| compound | symmetry | system | functional | remark | computed band gap [eV] | expt. |
|---|---|---|---|---|---|---|
| Ta2NbCN2 | Cm | Cm-type order, 67% pairs of dissimilar atoms | r2SCAN | - | 0.00 | - |
| Ti2GaAl | Pmmm | - | LAK | - | 0.00 | - |
| SnCdO2 | P4mm | lattice fixed to that of SnZnO2 | HSE06@PBE | - | 0.98 | - |
| Hf2TiO6 | P-3m1 | under 10 GPa pressure | PBE0 | - | 4.33 | - |
| TaSiC2 | P3m1 | +0.5% equibiaxial strain in (0001) | r2SCAN+SOC | - | 0.00 | - |
| In2GeSiO7 | Cm | +3.6% biaxial strain in the (001) plane | r2SCAN | - | 2.79 | - |
| Ruddlesden-Popper Sr2ZrO4 | I4/mmm | -3% biaxial strain in the (001) plane | BLYP | - | 3.44 | - |
| CdMgTe2 | P3m1 | - | PBEsol+D3(BJ) | - | 1.53 | - |
| Se | P3121 | +2.4% biaxial strain in the (0001) plane, other dimensions held | PBE | - | 0.55 | unstrained Se (hexagonal, P3121): band gap 1.77 eV |
| Ti2VCN2 | P-3m1 | under uniaxial strain of +0.8% in the [0001] direction | optB88-vdW | doubtful | 0.00 | - |
| AlN | P63/mmc | - | rVV10 | - | 1.71 | AlN (2H, P63mc): band gap 6.2 eV (300 K) |
| LaLuCO | R3m | +3% uniaxial strain along [0001], other dimensions held | PBEsol | - | 0.22 | - |
| wurtzite BAs | - | - | PBE | - | 1.15 | BAs (cubic (zinc blende), F-43m): band gap 1.82 eV (single crystal, 300 K, UV-visible absorption) |
| ilmenite CdTiO3 | R-3 | -2% biaxial strain in the (0001) plane | LDA | - | 2.92 | CdTiO3 (R-3): band gap 4.0 eV (film, 151.04 nm, UV-Vis transmission) |
| CdBrI | P3m1 | - | LAK | - | 2.86 | - |
| GeSn2N4 | I-42d | - | PBE | - | 0.34 | - |
| Ge7Si | Cm | - | GFN1-xTB (tight binding) | - | 0.00 | - |
| monoclinic HfO2 | P21/c | - | GW (G0W0@PBE) | - | 5.62 | band gap 5.8 eV (monoclinic) |
| TiTa2NbC4 | Cm | +1.5% equibiaxial strain in (010) | PBE | - | 0.00 | - |
| W2S3Se | - | two-dimensional (2D) nanosheet, uniaxial Δa/a0 = +1.5% at fixed transverse dimensions, with a the shortest lattice vector | PW91 | - | 1.77 | - |
| NbMoO5 | Amm2 | under 8 GPa pressure | HSEsol | - | 0.00 | - |
| LuIn2Bi2As | P-6m2 | under 1.5 GPa pressure | SCAN | - | 0.00 | - |
| NaNbO3 | R3m | +1.6% equibiaxial strain in (0001) | GW (G0W0@PBEsol) | - | 3.93 | unstrained NaNbO3 (perovskite, Pbcm): band gap 3.3 eV |
| NaSbTe2 | R-3m | under uniaxial strain of +2.4% in the [0001] direction | HSE06@PBE | - | 1.16 | unstrained NaSbTe2 (alloy, Fm-3m): band gap 0.47 eV |